When unstrained ZrSe2 (P-3m1) is measured, the smallest direct gap is 1.61 eV.
Q: What does HSE06 hybrid DFT give for zirconium diselenide in P-3m1, trigonal (under uniaxial strain of +2% in the [1-100] direction, other dimensions fixed)?
A: The calculated minimum direct energy gap is 1.546 eV.